First-principles data

trihafnium tetranitride (R-3m, #166) by HSE => calculated smallest valence-to-conduction band gap at the same k-point 2.585 eV [lab value: Hf3N4 (I-43d): band gap 2.05 eV (soft X-ray absorption and emission spectroscopy)]
ordered Mg0.5Zn0.5O (R-3m, #166), -0.8% [0001] uniaxial strain by MVS => calculated smallest valence-to-conduction band gap at the same k-point 3.270 eV [lab value: Mg0.5Zn0.5O (alloy, P63mc): band gap 4.5 eV (film)]